Compound & Space group & Case & Theory & Result & experiment \\
\hline
calcium bismuthide & P-3m1 & - & HSE06 hybrid DFT & calculated direct gap Eg,dir 0.826 eV & - \\
MoSSe & Cm & +2.25% biaxial strain in the (100) plane & DFT-LDA & calculated direct gap Eg,dir 1.052 eV & - \\
InSbSe3 & Cmc2_1 & -3% uniaxial deformation along [100] & Hartree-Fock & calculated direct gap Eg,dir 6.156 eV & unstrained InSbSe3 (Pnma): band gap 0.92 eV (optical measurement) \\
half-Heusler GeIrTa & - & constrained to the TaIrSi lattice & HSE06 hybrid DFT & calculated direct gap Eg,dir 2.500 eV & - \\
ZrSnPtSe6 & Cm & - & HSE06+D3(BJ) & calculated direct gap Eg,dir 1.202 eV; direction-averaged hole mass mh (harmonic mean) 0.345 m₀ & - \\
ordered GaTe0.125Se0.875 & P3m1 & under uniaxial strain of +1.5% in the [11-20] direction, other dimensions fixed & HSE06+D3(BJ) & calculated direct gap Eg,dir 1.374 eV & - \\
BaPtSe6 & P-1 & - & HSE06 hybrid DFT & calculated direct gap Eg,dir 1.429 eV & - \\
Sr2La2O2Te3 & C2/m & - & HSE06 hybrid DFT & calculated direct gap Eg,dir 2.127 eV; modulus of rigidity (Hill average) 16.42 GPa; aggregate Young's modulus Y (VRH) 42.91 GPa; isotropic Poisson ratio (VRH) 0.306; longitudinal sound speed in the polycrystalline material 3.308 km/s; transverse elastic wave velocity in the polycrystal 1.747 km/s & - \\
LiNa2S4Ta & P-42m & -1% uniaxial deformation along [100] & HSE06 hybrid DFT & calculated direct gap Eg,dir 4.325 eV; energy difference ΔE with respect to the unstrained lattice 0.293 meV/atom; tension-positive uniaxial stress -0.259 GPa & - \\
SSeW & R3m & (0001) in-plane biaxial strain of +1% & B3LYP & calculated direct gap Eg,dir 2.532 eV & SSeW (alloy, P63/mmc): optical gap 1.77 eV (1 layer, micro-photoluminescence peak) \\
Y6MoO12 & R-3 & -1.5% uniaxial strain along [11-20] & HLE17 & calculated direct gap Eg,dir 2.336 eV & - \\
ordered Al0.25Ga0.75SeF & P3m1 & constrained to the AlGa3S4F4 lattice & HSE06+D3(BJ) & calculated direct gap Eg,dir 4.136 eV & - \\
chalcopyrite-type zinc germanium phosphide & - & (110) in-plane biaxial strain of +0.5% & HSE06 hybrid DFT & calculated direct gap Eg,dir 2.109 eV; energy difference ΔE with respect to the unstrained lattice 0.576 meV/atom; mean biaxial stress (tension positive) 0.909 GPa & unstrained ZnGeP2 (I-42d): smallest direct gap 2.34 eV (300 K, reflectance spectra) \\
AcGaLi2SSe3 & Cm & - & HSE06 hybrid DFT & calculated direct gap Eg,dir 2.887 eV; direction-averaged hole mass mh (harmonic mean) 0.632 m₀ & - \\
hafnon (hafnium silicate) & - & - & DFT-LDA & calculated direct gap Eg,dir 5.815 eV & - \\
lanthanum niobate & I4_1/amd & - & HSE06 hybrid DFT & calculated direct gap Eg,dir 5.836 eV & LaNbO4 (monoclinic fergusonite, C2/c): band gap 4.35 eV (powder, UV-vis diffuse reflectance) \\